| crystal | symmetry | system | functional | heat of formation [eV atom⁻¹] | expt. |
|---|---|---|---|---|---|
| LiSc7Zn8 | No. 221 | - | r2SCAN | -0.37 | - |
| KTiIO6 | No. 149 | - | r²SCAN+rVV10 | -1.70 | - |
| scandium oxysulfide | No. 11 | - | r2SCAN | -3.28 | Sc2O2S (hexagonal, P63/mmc): formation enthalpy -3.789 eV/atom (298 K) |
| Ti10ON10 | P4/mmm | - | r2SCAN | -1.93 | - |
| LaAgPoO | P4/nmm | - | r2SCAN | -1.98 | - |
| RhIr2 | Immm | no spin | r2SCAN | -0.03 | - |
| ordered Ga1.75Al0.25O3 | No. 2 | - | r2SCAN | -2.24 | - |
| Ba2CaO2I2 | I4/mmm | - | HSEsol | -2.52 | - |
| copper metavanadate | No. 2 | - | r²SCAN+U | -1.99 | - |
| TiCu3 | P63/mmc | - | r2SCAN | 0.07 | - |
| YAg | Pm-3m | - | r2SCAN | -0.32 | formation enthalpy -53.6 kJ/mol |
| ordered Mg0.5Zn0.5O | No. 33 | - | HSE06 | -2.13 | - |
| Ir2ZnAl2 | No. 164 | - | r2SCAN | -0.61 | - |
| ordered Cd0.75Zn0.25O | No. 31 | - | r2SCAN | -1.29 | - |
| TlY16Ni14PaO56 | No. 12 | - | r²SCAN+U | -2.32 | - |
| ordered GeTe0.2S1.8 | No. 81 | - | r2SCAN | -0.35 | - |